crystal & symmetry & case & method & result & measured \\
\hline
LaZn₉Al₂ & I4₁/amd, tetragonal & - & LDA & modulus of rigidity 48 GPa; Young's modulus 125 GPa & - \\
La4Bi3Se & P2/c & - & r2SCAN & reflectance contrast between polarisations at 633 nm 1 points & - \\
T2-MgAl2C2 & P-3m1 & - & r2SCAN+rVV10 & modulus of rigidity 103 GPa; Young's modulus 249 GPa & - \\
Al₂SiS(110) slab & I4̄2d, tetragonal & - & r2SCAN & E_vac − E_VBM 5.3 eV & - \\
CrTiN₂ & R3̄m, rhombohedral & - & r2SCAN & net magnetic moment μ 0.5 μB per atom & - \\
Ba₄Au₂O₇ & P2₁/c, monoclinic & - & r2SCAN+U & volume 18 Å³/atom & - \\
β-YDS & C2/m, monoclinic & - & HSE06 & calculated minimum direct energy gap 6.60 eV & - \\
In6MoO12 & R-3 & - & HSE06 & volume 12 Å³/atom & - \\
KSbS₂ & C2/c, monoclinic & - & HSE06 & calculated minimum direct energy gap 2.25 eV & band gap 1.67 eV (polycrystal, 300 K, database entry flagged as not calculated) \\
SrCaGe(001) slab & Pnma, orthorhombic & - & r2SCAN & surface energy 0.7 J/m² & - \\
CdAl2O4 & R-3 & - & r2SCAN0 & net magnetic moment μ 0.0 μB per atom & - \\
iridium diarsenide & P1̄, triclinic & - & r2SCAN+D4 & net magnetic moment μ 0.0 μB per atom & - \\
LiGe3SbTe5 & R3m & - & r2SCAN+rVV10 & heat of formation -0.2 eV atom⁻¹ & - \\
CdZn₄Se₄S & I4̄, tetragonal & - & r2SCAN & density 5.19 g cm⁻³; energy above the lowest-energy combination of other phases 14 meV atom⁻¹; cohesive energy E_c 2.85 eV atom⁻¹ & - \\
CaCuF₄ & I4/mcm, tetragonal & - & r2SCAN+U & maximum magnetic moment on an individual atom 0.79 μ_B; magnetic polarization J 0.00 T; energy of the lowest non-ferromagnetic order relative to the ferromagnetic state -1 meV per magnetic atom & - \\
ZnAl & R-3m & (0001) surface & r2SCAN+D4 & surface energy 0.9 J/m² & - \\